GGA-PBE predicts that tetragonal PtSmSi3 [I4mm] (-0.5% isotropic strain within the (001) plane) has a computed E_gap of 0.00 eV.

GGA-PBEsol predicts that orthorhombic SnVS4 [Cmmm] (at 3 GPa) has a mean atomic volume of 19.5 Å³/atom.

GGA-PBEsol predicts that rhombohedral InGaO3 [R32] has a mean atomic volume of 11.2 Å³/atom. Measurements on InGaO3 (P63/mmc) find a volume of 11.42 Å³/atom (diffraction).

DFT-LDA gives C [Fd-3m] (-3% uniaxial strain along [001], other dimensions held) an energy difference ΔE with respect to the unstrained lattice of 17.96 meV atom⁻¹ and a tension-positive uniaxial stress of -34.51 GPa.

MACE-MPA-0 (machine-learned potential) gives TiNbCo4 [F-43m] (+1.2% biaxial strain in the (111) plane) a mean atomic volume of 12.8 Å³/atom.

GGA-PBEsol gives GaP [Pa-3] a frequency of the lowest Γ-point optical mode (negative values denote imaginary frequencies) of 84.58 cm-1.

HSE06@PBE gives monoclinic SnGe3Si2N8 [Pm] a computed direct band gap of 3.385 eV.

PET-MAD-S 1.6 (machine-learned potential) predicts that Au3CuSn4 [P2/m] (-1% uniaxial strain along [001]) has a mean atomic volume of 21.9 Å³/atom.